Computed values

* La-doped polar orthorhombic Hf0.5Zr0.5O2 (Pca2₁) with La on 6.25% of cation sites and charge-compensating vacancies on 1.56% of O sites, (111) film at +2% biaxial strain, one quasi-random Hf15Zr15La2O63 cell: DFT-r2SCAN (remark: not checked against measurements) lattice parameter a 5.342 Å, b lattice parameter 5.123 Å, lattice constant c 5.155 Å
* zinc-blende-type Al0.83Sc0.17N alloyed with Y at a cation fraction of 8.33%, stress-free, one quasi-random Al36Sc8Y4N48 cell: DFT-PBEsol (remark: not checked against measurements) lattice parameter a 4.524 Å
* α-MgPd3: DFT-r2SCAN lattice parameter a 3.929 Å, lattice parameter c 15.742 Å [observed: a = 3.923, c = 15.653 Å (powder X-ray diffraction)]
* B1 TaC: RPBE lattice parameter a 4.4954 Å [observed: a = 4.465 Å (fcc)]
* Fe-doped polar orthorhombic ZrO2 (Pca2₁) with Fe on 18.8% of cation sites and charge-compensating vacancies on 4.69% of O sites, stress-free, one quasi-random Zr26Fe6O61 cell: DFT-HSE06 (remark: not checked against measurements) lattice parameter a 5.257 Å, b lattice parameter 5.026 Å, lattice constant c 5.073 Å
* wurtzite GaN with Sc on 50% of the cation sites, (0001) film at +1% biaxial strain, one quasi-random Ga24Sc24N48 cell: r2SCAN+rVV10 (remark: not checked against measurements) lattice parameter a 3.417 Å, lattice constant c 5.005 Å
* rock salt GaN with Ca on 8.33% of the cation sites and Si on 8.33% of the cation sites, stress-free, one quasi-random Ga40Ca4Si4N48 cell: r2SCAN+rVV10 (remark: not checked against measurements) lattice parameter a 4.262 Å
* Pca21-phase HfO2 with tin on 6.25% of its cation sites and charge-uncompensated vacancies on 1.56% of its O sites, stress-free, one quasi-random Hf30Sn2O63 cell: DFT (LDA) (remark: not checked against measurements) lattice parameter a 5.193 Å, b lattice parameter 4.969 Å, lattice constant c 5.009 Å
* bulk cubic perovskite SrRuO3, stress-free: r2SCAN+rVV10 (remark: not checked against measurements) lattice constant a 3.919 Å
* Pca2_1 ZrO2:(La,Ti) with 6.25% La and 3.12% Ti on the cation sublattice and 1.56% charge-compensating V_O on the O sublattice, stress-free, one quasi-random Zr29La2TiO63 cell: DFT-r2SCAN (remark: not checked against measurements) lattice parameter a 5.312 Å, b lattice parameter 5.094 Å, lattice constant c 5.135 Å
* layered hexagonal (held flat) Al0.67Sc0.33N with In on 2.08% of the cation sites, stress-free, one quasi-random Al31Sc16InN48 cell: DFT-r2SCAN (remark: not checked against measurements) lattice parameter a 3.443 Å, lattice constant c 4.300 Å
* layered hexagonal Zn0.67Mg0.33O, held flat, with Y substituted on 8.33% of cation sites and 4.17% of cation sites left vacant for charge compensation, stress-free, one quasi-random Zn26Mg16Y4O48 cell: r2SCAN+rVV10 (remark: not checked against measurements) lattice parameter a 3.486 Å, lattice constant c 4.339 Å
* polar Pca2₁ orthorhombic ZrO2, (001) film at +1% biaxial strain: DFT (LDA) (remark: not checked against measurements) lattice parameter a 5.266 Å, b lattice parameter 5.066 Å, lattice constant c 4.996 Å
* Rh2As [Fm-3m]: DFT-PBEsol lattice parameter a 5.664 Å [observed: a = 5.675 Å (α, anti-CaF2 type (C1))]
* LaNi2Si2 [I4/mmm]: DFT-r2SCAN lattice parameter a 4.097 Å, lattice parameter c 9.702 Å [observed: a = 4.111, c = 9.69 Å (BaAl4 type)]
* zinc-blende-type Al0.83Sc0.17N alloyed with La at a cation fraction of 4.17%, stress-free, one quasi-random Al38Sc8La2N48 cell: r2SCAN+rVV10 (remark: not checked against measurements) lattice parameter a 4.497 Å
* planar-constrained hexagonal h-AlN with 25% of the cations replaced by Zn and 12.5% by V, stress-free, one quasi-random Al30Zn12V6N48 cell: DFT-PBEsol (remark: not checked against measurements) lattice parameter a 3.316 Å, lattice constant c 4.312 Å
* shandite-type Rh3Pb2Se2: DFT-r2SCAN unit-cell parameter a referred to hexagonal axes 5.772 Å, c-axis length of the hexagonal unit cell 14.605 Å
* wurtzite ZnO with Be on 25% of the cation sites, (0001) film at +1% biaxial strain, one quasi-random Zn36Be12O48 cell: DFT (LDA) (remark: not checked against measurements) lattice parameter a 3.085 Å, lattice constant c 4.892 Å
* wurtzite GaN doped with 50% Lu on the cation sites, stress-free, one quasi-random Ga24Lu24N48 cell: DFT (LDA) (remark: not checked against measurements) lattice parameter a 3.438 Å, lattice constant c 5.160 Å
* rutile TiO2 with 4 Sc for Ti and 4 Sb for Ti in 8 formula units, lowest arrangement found, stress-free, space group Cmmm, the ideal rutile cell's axes a ≤ b: DFT (LDA) (remark: not checked against measurements) lattice parameter a 4.721 Å, b-axis lattice constant 4.721 Å, lattice parameter c 3.118 Å, cell volume per formula unit 34.72 Å3, largest deviation of α, β or γ from 90° 2.2 °
* NiPd2Te2 [Ibam], axes c < a < b: DFT-r2SCAN lattice parameter a 6.362 Å, b lattice parameter 11.438 Å, lattice parameter c 5.133 Å [observed: a = 6.286, b = 11.194, c = 5.157 Å (single crystal, 295 K, single-crystal X-ray diffraction, on the paper's own axes)]
* Co-doped polar orthorhombic Hf0.5Zr0.5O2 (Pca2₁) with Co on 6.25% of cation sites and charge-compensating vacancies on 3.12% of O sites, stress-free, one quasi-random Hf15Zr15Co2O62 cell: r2SCAN+rVV10 (remark: not checked against measurements) lattice parameter a 5.224 Å, b lattice parameter 5.041 Å, lattice constant c 5.077 Å
* wurtzite-structure AlN containing 16.7 at.% beryllium and 16.7 at.% titanium relative to total cations, stress-free, one quasi-random Al32Be8Ti8N48 cell: DFT-HSE06 (remark: not checked against measurements) lattice parameter a 3.110 Å, lattice constant c 4.867 Å
* zinc-blende-type Al0.67Sc0.33N alloyed with Y at a cation fraction of 2.08%, stress-free, one quasi-random Al31Sc16YN48 cell: DFT (LDA) (remark: not checked against measurements) lattice parameter a 4.513 Å
* layered hexagonal (held flat) Al0.67Sc0.33N with Be on 8.33% of the cation sites and O on 8.33% of the anion sites, stress-free, one quasi-random Al28Sc16Be4N44O4 cell: r2SCAN+rVV10 (remark: not checked against measurements) lattice parameter a 3.387 Å, lattice constant c 4.331 Å
* LiCu2Ge [Fm-3m]: DFT-PBEsol lattice parameter a 5.806 Å [observed: a = 5.892 Å (diffraction)]
* layered hexagonal (held flat) AlN with Sc on 41.7% of the cation sites, clamped to the wurtzite phase's (0001) plane at +3% biaxial strain, one quasi-random Al28Sc20N48 cell: r2SCAN+rVV10 (remark: not checked against measurements) lattice parameter a 3.407 Å, lattice constant c 4.369 Å
* CsCl-type PdIn: DFT-r2SCAN lattice parameter a 3.268 Å [observed: a = 3.25 Å (B2)]
* Zr-alloyed SrTiO3 perovskite with 1 Zr on the Ti sublattice per 4 formula units, (110) film at +2% biaxial strain, space group P1, pseudocubic axes a ≤ b: DFT (LDA) (remark: not checked against measurements; for one orientation of the dopants) lattice parameter a 3.913 Å, b-axis lattice constant 3.919 Å, lattice parameter c 3.986 Å, cell volume per formula unit 61.08 Å3, average inter-octahedral bond angle at the shared anions 165.5 °, largest deviation of α, β or γ from 90° 2.1 °
* Cu2ZrIn [Fm-3m]: DFT-r2SCAN lattice parameter a 6.387 Å [observed: a = 6.37 Å (diffraction)]
* Pca2_1 HfO2:(La,Gd) with 3.12% La and 3.12% Gd on the cation sublattice and 1.56% charge-compensating V_O on the O sublattice, stress-free, one quasi-random Hf30LaGdO63 cell: DFT (LDA) (remark: not checked against measurements) lattice parameter a 5.203 Å, b lattice parameter 4.995 Å, lattice constant c 5.033 Å